Simulation summary

ZnCdW2O8 [P2] was studied in SevenNet-l3i5 (machine-learned potential), where its V/N equals 12.4 Å^3/atom.

PdPt₂Co₉ [P4/mmm] was studied in DFT (PBE), where its V/N equals 12.2 Å^3/atom.

alpha-Co [P6₃/mmc] was studied in DFT (PBEsol), where its V/N equals 10.3 Å^3/atom. As measured, Co (P63/mmc) has a volume of 11.08 Å³/atom (diffraction).

SnCoLa₂O₆ [P4/mmm] (at 6 GPa) was studied in PET-OMat-S (machine-learned potential), where its V/N equals 12.6 Å^3/atom.

Within PBE+D3(BJ), CaCs₂H₂Cl₂ [P4/mmm] is found to have a V/N of 30.3 Å^3/atom.

Li2HfN2 [P-3m1] was studied in MS2, where its V/N equals 9.7 Å^3/atom.

Ta2Al3C4 [P63/mmc] (at 2.5 GPa) was studied in r2SCAN meta-GGA, where its V/N equals 11.0 Å^3/atom.

Within PET-OMAD-S (machine-learned potential), BiAuS₂ [P3m1] (at 6 GPa) is found to have a V/N of 23.2 Å^3/atom.

SnSi₃ [Cmcm] was studied in PET-OMat-S (machine-learned potential), where its V/N equals 23.8 Å^3/atom.

Within DFT (PBEsol), YBaCuRuO5 [P4mm] is found to have a V/N of 12.6 Å^3/atom.

Within DFT (PBE), hexagonal VBaSe₃ is found to have a V/N of 25.5 Å^3/atom. In the lab, it shows a volume of 24.87 Å³/atom (diffraction).

Within DFT (PBE), Ni₆Y₃Si₂ [Im3̄m] is found to have a V/N of 15.4 Å^3/atom.

LaCeMg₂ [Fm3̄m] (+0.5% biaxial strain in the (001) plane) was studied in DFT (PBEsol), where its V/N equals 28.6 Å^3/atom.

rhombohedral GeTe was studied in vdW-DF-cx, where its V/N equals 27.7 Å^3/atom. Experimentally, GeTe (Fm-3m) has a volume of 27.16 Å³/atom (diffraction).

Fe₂Mn₄PrGe₆ [Cmm2] was studied in DFT (PBE), where its V/N equals 14.8 Å^3/atom.

Within Stillinger-Weber (force field), Hg7S5Se2 [R3m] is found to have a V/N of 25.9 Å^3/atom.

Within MACE-MPA-0 (machine-learned potential), MnRh6Co [P-6m2] is found to have a V/N of 13.7 Å^3/atom.

vacancy-ordered double perovskite SnCs₂Cl₆ (+2% biaxial strain in the (001) plane) was studied in DFT (PBE), where its V/N equals 35.1 Å^3/atom. Experimentally, unstrained SnCs2Cl6 (Fm-3m) has a volume of 30.97 Å³/atom (diffraction).

AlGa₂As₂Sb [I4̄m2] (-0.5% biaxial strain in the (001) plane) was studied in DFT (PBEsol), where its V/N equals 24.5 Å^3/atom.

Within r2SCAN meta-GGA, Ni₂CoHf₂Si₄ [Imm2] (at 12 GPa) is found to have a V/N of 13.5 Å^3/atom.

PbRbI₂Br [P4/mmm] (at 2 GPa) was studied in PBE+D3, where its V/N equals 43.6 Å^3/atom.

Within DFT-LDA, Pb₂NaRbBr₆ [P4/mmm] is found to have a V/N of 38.1 Å^3/atom.

Within PET-OMat-S (machine-learned potential), Co3NiIn2 [Amm2] (remark: doubtful: it relaxed to a cell whose proportions differ from the given one's by over 8%) is found to have a V/N of 14.1 Å^3/atom.

Within r2SCAN meta-GGA, Ge₁₁Si [P3m1] is found to have a V/N of 22.6 Å^3/atom.

CoAl7 [Pmmm] (+0.5% biaxial strain in the (001) plane) was studied in SevenNet-l3i5 (machine-learned potential) (remark: doubtful: it relaxed to a cell whose proportions differ from the given one's by over 8%), where its V/N equals 15.1 Å^3/atom.

Li2HgPb [P63/mmc] was studied in r2SCAN meta-GGA, where its V/N equals 23.3 Å^3/atom.

MgCd2S3 [P63mc] (+2% biaxial strain in the (10-10) plane) was studied in PET-MAD-S 1.6 (machine-learned potential), where its V/N equals 24.9 Å^3/atom.

Within DFT (PBE), TiAlC2 [P4/mmm] is found to have a V/N of 10.1 Å^3/atom.

NbBiTe₄ [P2₁/m] (at 1 GPa) was studied in PBE+D3(BJ), where its V/N equals 27.6 Å^3/atom.

Within r2SCAN meta-GGA, GeC [R3m] is found to have a V/N of 11.9 Å^3/atom.

NiSi₂ [Fm3̄m] (at 3 GPa) was studied in DFT (PBEsol), where its V/N equals 12.8 Å^3/atom. In the lab, NiSi2 (Fm-3m) at ambient pressure shows a volume of 13.17 Å³/atom (diffraction).

Al₄NiPt₃ [R3] (-1.2% biaxial strain in the (0001) plane) was studied in EAM (force field), where its V/N equals 14.7 Å^3/atom.